With PET-MAD-S 1.6 (machine-learned potential), we obtain for CaF₆S (C2/m, no. 12) a volume of 15 Å³/atom. With DFT (PBEsol), we obtain for CGePb₂ (R3m, no. 160) (-1.5% [0001] uniaxial strain) a volume of 25 Å³/atom. With MEAM (force field), we obtain for rock-salt aluminum nitride (-1% [110] uniaxial strain) a volume of 9 Å³/atom. Measurements on unstrained AlN (P63mc) find a volume of 10.43 Å³/atom (diffraction). Calculations on Li2MgSnS4 (Pc) with r2SCAN meta-GGA yield a volume of 22 Å³/atom. Calculations on CsGd₄O₈Rb₃ (R3̄m, no. 166) with MACE-MPA-0 (machine-learned potential) yield a volume of 19 Å³/atom. With r2SCAN meta-GGA, we obtain for Ag₅AuSn₆ (P3̄m1, no. 164) a volume of 23 Å³/atom. With r2SCAN meta-GGA, we obtain for Au7Al (I4/mmm) a volume of 17 Å³/atom. Calculations on AgF₆Na₂Tl (R3, no. 146) (under 7.5 GPa pressure) with HSE06 hybrid DFT yield a volume of 13 Å³/atom.